DFT results

With r2SCAN, we obtain for tetragonal Sr<sub>2</sub>TiRuO<sub>6</sub> (I4/m, #87) (at 20 GPa) (remark: without LO-TO splitting) a highest-frequency Γ mode without LO–TO splitting of 915 cm⁻¹. With r2SCAN, we obtain for CuAgB2S4 (I-4) an E<sub>f</sub> of -0.37 eV atom⁻¹. With LDA, we obtain for MoVCu2Ge4 (P4mm) a density of electronic states g(E) within roughly 0.2 eV on either side of the Fermi level of 0.460 states/eV per atom. With PET-OMat-S (machine-learned potential), we obtain for La4Pt2Cu3Ag3 (Fmm2) a maximum zone-centre vibrational frequency of the computational cell of 200.6 cm⁻¹. With HSE06, we obtain for wolframite-type MgWO4 (P2/c) (-2% biaxial strain in the (001) plane) a theoretical minimum direct band gap of 5.083 eV, a strain-induced change in total energy of 7.658 meV atom⁻¹ and a mean biaxial stress (tension positive) of -5.802 GPa. In the lab, unstrained MgWO4 (P2/c) shows a band gap of 4.95 eV (77 K, excitation threshold of thermally stimulated luminescence). Calculations on Mg3Y2Lu (P4/mmm) with PBEsol yield a density of electronic states g(E) within roughly 0.2 eV on either side of the Fermi level of 1.242 states/eV per atom, a shear modulus (VRH average) of 21.45 GPa, a VRH Young's modulus of 55.37 GPa, an elastic tensor component C<sub>11</sub> of 53.97 GPa, an elastic tensor component C<sub>12</sub> of 38.63 GPa and an elastic tensor component C<sub>13</sub> of 39.51 GPa. With MACE-MPA-0 (machine-learned potential), we obtain for orthorhombic Au<sub>3</sub>SnBiSb (Cmcm, #63) an incompressibility of 65 GPa. With PET-OMAD-S (machine-learned potential), we obtain for orthorhombic CdSbP (I2<sub>1</sub>2<sub>1</sub>2<sub>1</sub>, #24) an E<sub>f</sub> of 0.00 eV atom⁻¹. With r²SCAN+D3(BJ), we obtain for monoclinic SrLi<sub>2</sub>GeS<sub>2</sub>Se<sub>2</sub> (C2, #5) an average ε<sub>∞</sub> of 4.908 and a long-wavelength refractive index n<sub>∞</sub> averaged over polarisation directions of 2.215. Calculations on BaZnTe₂O₇ (Ama2) (2.5 GPa) with HSE06 yield a theoretical minimum direct band gap of 3.790 eV. With r²SCAN+rVV10, we obtain for skippenite (Bi<sub>2</sub>Se<sub>2</sub>Te) a theoretical minimum direct band gap of 0.963 eV. As measured, Bi2Se2Te (alloy, R-3m) has a band gap of 0.25 eV (ARPES at 10-80 K). Calculations on trigonal Pb<sub>4</sub>CGe<sub>3</sub> (P3m1, #156) with r²SCAN+rVV10 yield an E<sub>f</sub> of 0.60 eV atom⁻¹. With AM05, we obtain for monoclinic CsBiN (C2/m, #12) (-1% biaxial strain in the (010) plane) a theoretical electronic band gap of 0.00 eV. Calculations on trigonal La<sub>3</sub>Pb<sub>2</sub>Ga (P-3m1, #164) with PET-MAD-S 1.6 (machine-learned potential) (remark: doubtful: the cell is unstable against strain in DFT) yield an elastic tensor component C<sub>11</sub> of 54.30 GPa, an elastic tensor component C<sub>12</sub> of 48.41 GPa, an elastic tensor component C<sub>13</sub> of 37.49 GPa, an elastic tensor component C<sub>33</sub> of 50.82 GPa and an elastic tensor component C<sub>44</sub> of -8.63 GPa. With PBEsol, we obtain for monoclinic yttrium pentaphosphide (YP<sub>5</sub>) (P2<sub>1</sub>/m, #11) (-1.6% uniaxial strain along [010]) (remark: without LO-TO splitting) a highest-frequency Γ mode without LO–TO splitting of 499 cm⁻¹. With HSE06, we obtain for hexagonal MgCo<sub>5</sub> (P-62m, #189) (remark: doubtful: the run may have ended in a false, metastable or unconverged electronic or spin state) a lowest zone-centre optic mode frequency (negative when imaginary) of -667.7 cm⁻¹.